crystal & symmetry & case & theory & result & lab value \\
\hline
hexagonal La2O3 & P-3m1 & at 10 GPa & PBEsol & min. optical phonon freq. at Γ (imag. as negative) 117.5 cm⁻¹; average lattice thermal conductivity at 300 K 11.48 W/mK; phonon thermal conductivity perpendicular to the c-axis at 300 K 10.56 W/mK; lattice contribution to the c-axis thermal conductivity at 300 K 13.34 W/mK; orientation-averaged phonon thermal conductivity at 300 K for isotopically pure material 11.49 W/mK & - \\
CrB-type VB & - & - & PET-OMat-S (machine-learned potential) & mean atomic volume 9.1 A^3/atom & volume 9.43 Å³/atom (diffraction) \\
CaAl2Ge2 & P-3m1 & - & PBE & theoretical E$_g$ 0.00 eV & - \\
tetragonal Cs$_2$SnBr$_4$Cl$_2$ & I4/mmm, no. 139 & - & PBEsol & G$_{VRH}$ 6.28 GPa; E$_{VRH}$ 15.85 GPa; maximum zone-centre vibrational frequency of the computational cell 279.7 cm⁻¹; mixing energy relative to Cs$_2$SnCl$_6$ and Cs$_2$SnBr$_6$ in the Fm$\bar{3}$m structure 3.749 meV atom⁻¹; isotropic Poisson ratio (VRH) 0.262; longitudinal sound velocity v$_l$ (polycrystalline) 2.146 km/s & - \\